[GW (G0W0@HSE06)] HfSe2 (R-3m): calculated energy band gap = 1.41 eV; vs measured: HfSe2 (P-3m1): band gap = 1.24 eV (300 K, transmittance and thermoreflectance)
[LAK] orthorhombic InAl₂NSb₂ (Imm2): calculated energy band gap = 0.00 eV
[HISS] tetragonal Sc-Pt-Cd compound ScPtCd (I4mm): calculated energy band gap = 0.00 eV
[r2SCAN+rVV10] tetragonal ordered Sc₀.₇₅In₀.₂₅N (I4/mmm), at 3 GPa: calculated energy band gap = 0.95 eV
[r2SCAN+rVV10] monoclinic In₂BiSbS₂ (Cm), -2% uniaxial strain parallel to [010]: calculated energy band gap = 1.11 eV
[HSE06] rhombohedral lanthanum titanium nitride (LaTiN₂) (R3̄m): calculated energy band gap = 0.00 eV
[PBEsol] K3F2Cl (P-3m1): calculated energy band gap = 4.78 eV
[r2SCAN] cubic RhAsSe (P2₁3), +1.5% biaxial strain parallel to (111), zero out-of-plane strain: calculated energy band gap = 0.94 eV
[HSE06] cubic lanthanum aluminum sulfide (La₃AlS) (Pm3̄m), keeping the La₃ScS lattice: calculated energy band gap = 0.00 eV
[HSE06] tetragonal calcium scandium aluminum oxide (CaSc₂AlO) (P4/mmm): calculated energy band gap = 0.00 eV
[PBEsol+SOC] Zr6Ga2FeN3 (C2/m): calculated energy band gap = 0.00 eV
[r2SCAN] cubic neodymium tin nitride (Nd₃SnN) (Pm3̄m): calculated energy band gap = 0.00 eV
[PBEsol] tetragonal niobium arsenide (NbAs) (P4/nmm), keeping the HfAs lattice: calculated energy band gap = 0.00 eV; vs measured: unstrained NbAs (I41md): band gap = 0 eV (a metal, no gap)
[EV93] cubic V-Ru-Ag-Zn compound VRuAgZn (F4̄3m): calculated energy band gap = 0.00 eV
[mTASK] orthorhombic vanadium molybdenum oxide (V₂MoO₈) (Cmm2): calculated energy band gap = 1.77 eV
[HSE06] D022 VPt₃, +0.75% uniaxial strain parallel to [110]: calculated energy band gap = 0.00 eV
[LC-ωPBE] orthorhombic La₂Y₂O₄TeSe (Amm2), (001) in-plane biaxial strain of +1%: calculated energy band gap = 7.31 eV
[r2SCAN] monoclinic Lu-Cu-Al compound Lu₂CuAl₃ (Cm): calculated energy band gap = 0.00 eV
[PBEsol] tetragonal yttrium platinum germanide (YPt₃Ge) (P4mm): calculated energy band gap = 0.00 eV
[DD-RSH-CAM] orthorhombic LaScO3 (Pnma), +2.4% uniaxial strain along [010], other dimensions held: calculated energy band gap = 7.33 eV; vs measured: unstrained LaScO3 (Pnma): band gap = 6.0 eV (onset of optical conductivity)
[HSE06] orthorhombic indium sulfide (InS) (Pnnm), +1.6% biaxial strain parallel to (001), zero out-of-plane strain (remark: doubtful: the result may owe much to the strain of another method's geometry): calculated energy band gap = 2.23 eV; vs measured: unstrained InS (β, orthorhombic, Pnnm): band gap = 2.07 eV (indirect)
[r2SCAN] trigonal zirconium titanium vanadium nitride (Zr₄TiVN₆) (P3m1): calculated energy band gap = 0.00 eV
[r2SCAN+SOC] monoclinic strontium cadmium mercury arsenide (Sr₄CdHgAs₄) (Cm), (001) in-plane biaxial strain of +1%: calculated energy band gap = 0.55 eV
[PBEsol] triclinic AgAlGeSeS₃ (P1): calculated energy band gap = 1.78 eV